BaCuZnIn in R3m by PET-OMAD-S (machine-learned potential) → volume per atom 25.5 Å³ per atom
In4GaAsSb4 in R3m, at 6 gigapascals by PET-OMat-S (machine-learned potential) (remark: without LO-TO splitting) → ω_max(Γ) 228 cm⁻¹
MnFeAl4 in P4/mmm by MACE-MPA-0 (machine-learned potential) → volume per atom 12.7 Å³ per atom
MgZn2WN4 in I-42m by LDA (remark: doubtful) → hole eff. mass (directional harmonic avg.) 0.875 m_e
MgCdZn2S4 in R3m by MACE-MPA-0 (machine-learned potential) → ΔEf -0.90 eV per atom
Al3P2As in Imm2 by PBEsol → static dielectric constant ε0 10.9
ZrCoZn in Imma by PET-OMat-S (machine-learned potential) → volume per atom 15.1 Å³ per atom
Cd2HgZnSe2S2 in Pmm2 by PBEsol+D3(BJ) → volume per atom 24.6 Å³ per atom
SrCaNCl in P-6m2 by r2SCAN (remark: doubtful) → hole eff. mass (directional harmonic avg.) 3.079 m_e
CrGa2Te4 in P-3m1 by PBEsol → near-Fermi-level density of states (DOS, window half-width ≈ 0.2 eV) 0.381 states/eV per atom, spin polarisation in the vicinity of the Fermi level 52.23 %, maximum atom-resolved spin moment 3.935 Bohr magnetons
C54 RuAl2, +1% (100) biaxial strain, out-of-plane dimension fixed by rev-vdW-DF2 → strain energy per atom 3.547 meV atom⁻¹, avg. in-plane stress (+ = tension) 3.964 GPa
CdZnSSe in R3m, under uniaxial strain of -3% in the [0001] direction by HSE06 → computed min. direct gap 1.782 eV; vs experiment: Cd0.5Zn0.5S0.5Se0.5 (wurtzite, P63mc): band gap 2.43 eV (film, 300 K, optical transmission)
lonsdaleite-type Sn by PBEsol+D3(BJ)+SOC → near-Fermi-level density of states (DOS, window half-width ≈ 0.2 eV) 0.072 states/eV per atom
BaSnF6 in Fm-3m, +1.6% (001) biaxial strain by r2SCAN (remark: without LO-TO splitting) → ω_max(Γ) 587 cm⁻¹
In3AlP3Sb in R3m by SG4 → hole eff. mass (directional harmonic avg.) 0.154 m_e
B4PAsSb2 in I-42m, +3% (001) biaxial strain by PBEsol → volume per atom 15.7 Å³ per atom